Computed values

Formula, Space group, System, Method, Remark, Result, lab value
RhPtSe2I2, "P2/m, #10", -, r²SCAN+rVV10, -, CBM effective mass 0.83 m0, -
NbSiAs, P4/nmm, -, r²SCAN+rVV10, -, calculated band gap 0.00 eV, "band gap 0 eV (PbFCl type, a metal, no gap)"
B1 sodium bromide, -, -, r²SCAN+rVV10, -, crystal density 3.33 g/cm3; energy relative to competing phases -456 meV per atom; atomization energy per atom 3.11 eV per atom, "density 3.2 g/cm³ (cubic, 298 K), cohesive energy 3 eV per atom (NaCl type)"
BeNaBO3, "Cc, #9", -, r²SCAN+rVV10, -, enthalpy of formation -2.51 eV per atom, -
hafnium monophosphide, "P6_3/mmc, #194", "wavelength: 633, thickness: 10", r²SCAN, -, "lowest of the three principal plasma energies 3.96 eV; ratio of the two largest principal plasma energies (smaller/larger) 0.76; 633 nm reflectivity 45 %; −ε′/ε″ (633 nm) 0.00; color coordinate L* 71; a* (+ red, − green) 3", -
ZrOSe, Pnma, -, r²SCAN, -, mean atomic volume 18.5 A^3/atom, -
Nb3AsSe3, "P6_3/m, #176", -, "r²SCAN+rVV10, from the Fermi surface", -, direction-averaged plasma frequency 1.82 eV, -
ZrZnN2, "P-3m1, #164", -, r²SCAN+D4, -, enthalpy of formation -1.15 eV per atom, -
paraelectric antimony sulphoiodide, "Pnma, #62", -, "r²SCAN+rVV10, averaged at 300 K", -, avg. m_h* 0.99 m0, -
Co4GdB4, "P4_2/n, #86", -, r²SCAN, -, enthalpy of formation -0.42 eV per atom, -
Ni2PrSi2(0 0 1) surface, "I4/mmm, #139", NM calculation, r²SCAN, -, E_surf 1.61 J/m^2, -
InRbO2, "I-42d, #122", -, r²SCAN, -, crystal density 5.01 g/cm3; atomization energy per atom 3.89 eV per atom, -
ilmenite-type SnTiO3, -, -, "r²SCAN with independent particles and r²SCAN's gap, where absorption reaches 1 per μm", "by direct transitions alone, 0.43 eV above the indirect gap", absorption onset (α = 1 μm⁻¹) 1.93 eV, -
AZTS, "I-4, #82", -, r²SCAN+rVV10, -, net spin moment 0.00 μB/atom, -
Al4LaLiGe2, "R-3m, #166", -, GGA-PBEsol, -, mean atomic volume 20.1 A^3/atom, -
SrPt3Si, P4mm, -, r²SCAN, -, enthalpy of formation -0.99 eV per atom, -
PtAsS, "P2_13, #198", "wavelength: 633, thickness: 200", "PBEsol, from the optical spectrum", -, plasma frequency of the conduction electrons 3.38 eV, -
cubic sodium tungsten bronze (WNaO3), -, -, r²SCAN+rVV10, -, enthalpy of formation -2.32 eV per atom, -
Al2Tc3MoB4, "Cmcm, #63", -, r²SCAN, -, crystal density 7.78 g/cm3; energy relative to competing phases -19 meV per atom; atomization energy per atom 6.16 eV per atom; electronic density of states at the Fermi level N(E_F) 0.30 per eV per atom, -
Cd3S2Br2, "R-3m, #166", -, "a calculation of effective masses (r²SCAN on HSE06+D3's structure, without spin-orbit coupling)", -, minimum eigenvalue of the hole effective-mass tensor 0.89 m0; maximum eigenvalue of the hole effective-mass tensor 13.56 m0; energy separation to the next band at the valence band maximum 0.00 eV; minimum energy separation to the next conduction band for states near the CBM 1.72 eV; minimum splitting between the top two valence bands near the VBM 0.00 eV, -
ordered W0.5Mo0.5Se2, "P-6m2, #187", -, HSE06+D3, -, calculated band gap 1.64 eV, "W0.5Mo0.5Se2 (monolayer, P63/mmc): optical gap 1.57 eV (monolayer, 300 K, photoluminescence)"
K2HgI2F2, I4/mmm, -, DD-r²SCANH with spin-orbit coupling, -, offset of the lowest direct gap above the band gap computed with DD-r²SCANH 0.14 eV, -
PbBaCl4, "I4_1/amd, #141", -, "r²SCAN, of the electrons alone, at long wavelengths", -, refractive index 1.863; Δn 0.014, -
Bi4Ba3Li2I2, "I4/mmm, #139", -, "the learned potential PET-MAD, at its own relaxed structure and not DFT's", -, "volume after relaxation with a machine learning potential 35.32 A^3/atom; MLFF-predicted E_form after MLFF relaxation -1.129 eV per atom; ML-potential decomposition energy (negative if stable, all structures relaxed with the same potential) 64 meV per atom", -